crystal & space group & case & functional & remark & result & measured \\
\hline
NaHgCl$_2$ & P4/mmm, #123 & - & PET-OMat-S (machine-learned potential) & - & Hill-averaged shear modulus G$_H$ 4.89 GPa; aggregate Young's modulus Y (VRH) 13.83 GPa; elastic constant C$_{11}$ 34.80 GPa; elastic constant C$_{12}$ 18.24 GPa; elastic constant C$_{13}$ 25.57 GPa; elastic constant C$_{33}$ 37.78 GPa & - \\
Hf$_3$GeO$_8$ & P$\bar{4}$m2, #115 & under 12 GPa & MACE-MPA-0 (machine-learned potential) & - & V/N 10.4 A^3/atom & - \\
MgY$_2$S$_4$ & P$\bar{6}$m2, #187 & - & PBE & - & electron effective mass m* 0.77 m₀ & - \\
Al$_2$AsN & Cm, #8 & - & PBEsol & - & N(E) within ~0.2 eV of E$_F$ 0.033 states/eV per atom & - \\
BaSrHfTiO$_6$ & Pmm2, #25 & - & HSE06 & - & calculated minimum direct band gap 4.154 eV & - \\
NiRuAl$_2$ & P4/mmm, #123 & - & PBEsol & - & V/N 12.5 A^3/atom & - \\
2H-Si$_{0.5}$Ge$_{0.5}$ & - & - & Tersoff (force field) & - & minimum optical phonon frequency ω$_{min}$ at the Γ point (imaginary modes negative) 126.1 1/cm & - \\
K$_2$TaBiO$_6$ & Fm$\bar{3}$m, #225 & in the K$_2$TaNbO$_6$ lattice & r²SCAN & - & static k value 20.5 & - \\
α-ZrSi & Pnma & - & PBEsol & - & crystallographic density D$_x$ 5.734 g/cc; mean NN distance 2.588 Å; lattice parameter a 6.942 Å; b 3.774 Å; unit-cell edge length c 5.275 Å; avg. NN distance at the Si site (9 neighbors) 2.699 Å & density 5.56 g/cm³ (B27 orthorhombic), a = 6.968, b = 3.778, c = 5.291 Å (diffraction, on the paper's own axes) \\
ordered Sn$_{0.1}$Ge$_{0.9}$ & Imm2, #44 & -2% (100) biaxial strain & PBE & - & V/N 24.4 A^3/atom & - \\
SiPS3 & Pc & - & rVV10 & - & formation enthalpy -0.26 eV per atom & - \\
Ni (nickel) & - & - & MEAM (force field) & - & Hill-averaged shear modulus G$_H$ 93.13 GPa; aggregate Young's modulus Y (VRH) 239.8 GPa; elastic constant C$_{11}$ 261.7 GPa; elastic constant C$_{12}$ 151.2 GPa; elastic constant C$_{44}$ 132.1 GPa; Poisson's ratio (Voigt–Reuss–Hill average) 0.287 & shear modulus 80 GPa, Young's modulus 207 GPa, C11 244 GPa (single crystal, 298 K), C12 147.3 GPa (single crystal, 293 K, adiabatic), C44 131.7 GPa (0 K), Poisson's ratio 0.31 (fcc) \\
Ag$_2$S (silver sulfide) & Cmcm, #63 & -1% (001) biaxial strain & RPBE & without LO-TO splitting & top zone-centre optical mode 283 1/cm & - \\
NiCu & P-6m2 & - & LDA & doubtful & N(E) within ~0.2 eV of E$_F$ 0.898 states/eV per atom; DOS spin polarization near E$_F$ -18.97 % & - \\
WO$_2$ (tungsten dioxide) & - & two-dimensional structure & PBE0@PBE & - & calculated minimum direct band gap 3.267 eV & - \\
TiSi$_2$O$_6$ & C2, #5 & -0.75% (001) biaxial strain & r2SCAN+D3(BJ) & - & elastic strain energy 0.338 meV atom⁻¹; avg. in-plane stress (+ = tension) -0.525 GPa & - \\
Sc2Ni2SnS & R3m & -2% biaxial strain in the (0001) plane & PBEsol & - & lattice parameter a 4.078 Å; unit-cell edge length c 20.48 Å; crystallographic density D$_x$ 6.050 g/cc; mean NN distance 2.439 Å; smallest first-neighbour distance of sulfur 2.353 Å; distance from S to its farthest first-shell neighbor 2.950 Å & - \\
Cd$_5$Zn$_2$SSe$_6$ & R3m, #160 & - & Stillinger-Weber (force field) & - & Hill-averaged shear modulus G$_H$ 31.49 GPa; aggregate Young's modulus Y (VRH) 80.07 GPa; elastic constant C$_{11}$ 109.3 GPa; elastic constant C$_{12}$ 38.97 GPa; elastic constant C$_{13}$ 32.59 GPa; elastic constant C$_{33}$ 99.77 GPa & - \\
RuIr & P4/mmm & +2.25% biaxial strain in the (001) plane, other dimensions held & MACE-MPA-0 (machine-learned potential) & - & minimum optical phonon frequency ω$_{min}$ at the Γ point (imaginary modes negative) 99.53 1/cm & - \\
Ag$_2$CuBr$_3$ & P$\bar{3}$m1, #164 & - & PBE+D3(BJ) & doubtful: the cell is unstable against strain in DFT & Hill-averaged shear modulus G$_H$ 7.33 GPa; aggregate Young's modulus Y (VRH) 20.96 GPa; elastic constant C$_{11}$ 58.83 GPa; elastic constant C$_{12}$ 41.97 GPa; elastic constant C$_{13}$ 47.08 GPa; elastic constant C$_{33}$ 63.35 GPa & - \\
ZnP$_4$ (zinc tetraphosphide) & P2$_1$/c, #14 & - & r²SCAN & - & Hill-averaged shear modulus G$_H$ 40.73 GPa; aggregate Young's modulus Y (VRH) 101.5 GPa; Poisson's ratio (Voigt–Reuss–Hill average) 0.246; polycrystalline longitudinal sound velocity 5.950 km/s; polycrystalline shear wave velocity 3.451 km/s & - \\
TiNiCu & I4mm, #107 & -1% uniaxial strain parallel to [110] & PBE & - & N(E) within ~0.2 eV of E$_F$ 0.460 states/eV per atom; mean magnitude of the group velocity on the Fermi surface 3.618 10⁵ m/s & - \\
ordered Cd$_{0.5}$Hg$_{0.5}$Se & P3m1, #156 & -3% (11$\bar{2}$0) biaxial strain & PET-MAD-S 1.6 (machine-learned potential) & - & V/N 28.6 A^3/atom & - \\
CaMgCd$_2$Cl$_8$ & P2/m, #10 & strained +1.12% in shear between [010] and [100] & MACE-MPA-0+D3(BJ) (machine-learned potential) & - & elastic strain energy 0.162 meV atom⁻¹; shear stress 0.190 GPa & - \\
InAl3As4 & Amm2 & -0.5% biaxial strain in the (010) plane & SevenNet-l3i5+D3(BJ) (machine-learned potential) & - & V/N 24.1 A^3/atom & - \\
LiIO$_3$ (lithium iodate) & P6$_3$, #173 & - & PBEsol & - & calculated bandgap energy 3.30 eV & band gap 4.37 eV (room-temperature experimental gap) \\
MgZn$_6$O$_7$ & C2/m, #12 & in the CdZn$_6$O$_7$ lattice & LDA & - & electron effective mass m* 0.21 m₀ & - \\
InGaN2 & P3m1 & - & PBEsol & without LO-TO splitting & top zone-centre optical mode 647 1/cm & - \\
VNiP & F$\bar{4}$3m, #216 & strained +1.2% in shear between [001] and [110] & LDA & - & N(E) within ~0.2 eV of E$_F$ 0.893 states/eV per atom; mean magnitude of the group velocity on the Fermi surface 1.775 10⁵ m/s; DOS spin polarization near E$_F$ 57.44 %; maximum local spin moment 1.429 μ_B & - \\
Cu$_2$CdSnO$_4$ & C2/m, #12 & +1% (001) biaxial strain & PBEsol & - & elastic strain energy 1.767 meV atom⁻¹; avg. in-plane stress (+ = tension) 2.170 GPa & - \\
cubic BaTiO3 & Pm-3m & +0.5% uniaxial strain along [110] & vdW-DF-C09 & doubtful & harmonic average of the effective mass of holes over crystal directions 1.106 m₀ & - \\
ordered Si$_{3.5}$Ge$_{0.5}$C$_3$ & Imm2, #44 & -0.8% uniaxial strain parallel to [001] & PBE & - & distance from C to its farthest first-shell neighbor 2.000 Å; mean transverse strain ε$_{trans}$ 0.244 % & - \\